With DFT (PBEsol), we obtain for Ni6TiSi [P4/mmm] (keeping the VNi6Si lattice) a density of states within about 0.2 eV of the Fermi level of 0.392 states/eV per atom.
Calculations on C18H14O2S2 [P-1] (at 1 GPa) with r2SCAN+D3(BJ) yield a volume of 9.5 Å³/atom. As measured, C18H14O2S2 (P-1) at ambient pressure has a volume of 10.94 Å³/atom (293 K, diffraction).
Calculations on Ca2GeO4 [I4/mmm] (at 16 GPa) with rigid-ion Morse (force field) yield a volume of 10.8 Å³/atom. In the lab, Ca2GeO4 (Pnma) at ambient pressure shows a volume of 14.46 Å³/atom (295 K, diffraction).
Calculations on Mn3Cu2IrSi6 [C2/m] with DFT (LDA) yield a density of states within about 0.4 eV of the Fermi level of 0.540 states/eV per atom.
Calculations on Mo2MnMgO8 [P2] ((010) biaxial strain, ε = -0.5%) with hybrid DFT (HSE06) yield a longest distance from O to its first shell of neighbours of 2.182 Å and a strain normal to the (010) plane of 0.526 %.
With DFT (r2SCAN), we obtain for Rh2YP2 [P4/nmm] (uniaxially strained by +1% along [001]) a computed band gap of 0.00 eV.
Calculations on C6H8O2 [C2/c] with DFT (LDA) yield a computed smallest direct gap of 2.598 eV.
With DFT (r2SCAN), we obtain for NbTaAsP [Cm] (shear strain of +4.5% between the [100] and [010] directions) an energy relative to the unstrained cell of 11.17 meV/atom and a shear stress of 4.922 GPa.
With PET-OMAD-S (machine-learned potential), we obtain for Al5N3PSb [R3m] an energy of formation of -0.75 eV/atom.
With DFT (r2SCAN), we obtain for Bi6O8Te [R-3] an onset of strong absorption (10 per μm) of 2.544 eV, a reflectance at 589 nm of 24.86 %, a refractive index at 589 nm of 2.989, an extinction coefficient at 589 nm of 0.001, a refractive index at 193 nm of 1.649 and an extinction coefficient at 193 nm of 1.354.
Calculations on Ga2Li2S3Te [C2] with DFT (PBEsol) yield a density of 3.597 g/cm³, a mean distance to the nearest neighbour of 2.357 Å, a lattice constant a of 11.84 Å, a lattice constant b of 5.648 Å, a lattice constant c of 5.862 Å and a β of the conventional cell of 117.3 °.
With DFT (LDA), we obtain for InZn2Y2 [P4/mbm] (remark: doubtful: it includes the strain energy of another functional's geometry) an energy of formation of -0.47 eV/atom.
With LAK, we obtain for LaFeO3 [P4/mbm] a net moment of 0.99 μB/atom. In the lab, LaFeO3 (orthorhombic perovskite, Pnma) shows a saturation moment per atom of 0.0088 μB (single crystal, in a saturating field, weak ferromagnetic moment of canted antiferromagnet).
With SevenNet-l3i5 (machine-learned potential), we obtain for Ti2Mo5 [I4/mmm] an elastic constant C44 of 34.91 GPa, a Poisson's ratio (Hill average) of 0.407, a longitudinal speed of sound in a polycrystal of 5.466 km/s, a transverse speed of sound in a polycrystal of 2.166 km/s and an elastic Debye temperature of 290.5 K.
Calculations on Co4CaSrN4 [I422] with DFT (PBEsol) yield a volume of 14.2 Å³/atom.
Calculations on Cu2Ni5V [I4/mmm] with DFT (PBEsol) yield a density of states within about 0.2 eV of the Fermi level of 0.714 states/eV per atom.
With DFT (PBEsol), we obtain for Ag7Ir [Fm-3m] a density of 12.15 g/cm³, a mean distance to the nearest neighbour of 2.839 Å, a lattice constant a of 8.031 Å and a mean distance from the Ag site to its 12 nearest neighbours of 2.839 Å.
Calculations on PbZr4SiN2 [P2/m] with DFT (r2SCAN) yield a volume of 17.0 Å³/atom.
Calculations on dimagnesium titanate [Imma] (at a pressure of 4 GPa) with DFT (r2SCAN) yield a computed band gap of 3.81 eV.
Calculations on NiO2 [Fm-3m] with hybrid DFT (HSE06) (remark: doubtful: it includes the strain energy of another functional's geometry) yield an energy relative to the P-3m1 structure of 982.4 meV/atom.
With DFT (r2SCAN), we obtain for Mn3Ir [I4/mmm] (-1.2% biaxial strain in the (001) plane) (remark: doubtful) a computed band gap of 0.00 eV. Measurements on unstrained Mn3Ir (L12 (AuCu3 type), Pm-3m) find a band gap of 0 eV (metallic, no gap).
With rVV10, we obtain for C12H11Cl3CoN6 [P-1] (at a pressure of 1 GPa) (remark: without LO-TO splitting) a top optical phonon of 3286 cm-1.
Calculations on C18H15NO2 [P21] with optB88-vdW yield a computed band gap of 3.05 eV.
Calculations on MgPb3S2SeTe [I4mm] (-0.8% uniaxial strain along [110]) with DFT (PBEsol) yield an onset of strong absorption (10 per μm) of 1.403 eV, a reflectance at 589 nm of 49.02 %, a refractive index at 589 nm of 4.783, an extinction coefficient at 589 nm of 2.022, a refractive index at 193 nm of 1.240 and an extinction coefficient at 193 nm of 1.965.